DD-r2SCANH with spin-orbit coupling run on CdGa4ON4 (P63mc) finished: calculated Eg = 2.63 eV
r2SCAN run on SrPtO3 (Cmcm, #63) finished: calculated Eg = 1.38 eV
HSE06 run on raspite-type PbWO4 finished: calculated Eg = 3.93 eV [experiment: optical gap = 3.75 eV (6 K, exciton band from reflectance with Kramers-Kronig analysis)]
r2SCAN+rVV10 run on ScTe (R-3m) finished: calculated Eg = 0.00 eV
r2SCAN+rVV10 run on BiWSe2 (P-6m2, #187) finished: calculated Eg = 0.00 eV
QSGW run on GaGeSe (P-3m1, #164) finished: calculated Eg = 1.59 eV
HSE06 run on K4RuF6 (R-3c, #167) finished: calculated Eg = 3.97 eV
HSE06 with spin-orbit coupling run on LiCaMgPTe (P3m1, #156) finished: calculated Eg = 2.34 eV
HSE06 run on Cs5OsTa4OF29 (P1) finished: calculated Eg = 2.45 eV
HSE06 run on Ba6HfO8 (Fm-3m, #225) finished: calculated Eg = 3.81 eV
HSE06 run on LuPtN (F-43m, #216) finished: calculated Eg = 0.00 eV
HSE06+D3 run on CsAsS (C2/m, #12) finished: calculated Eg = 0.62 eV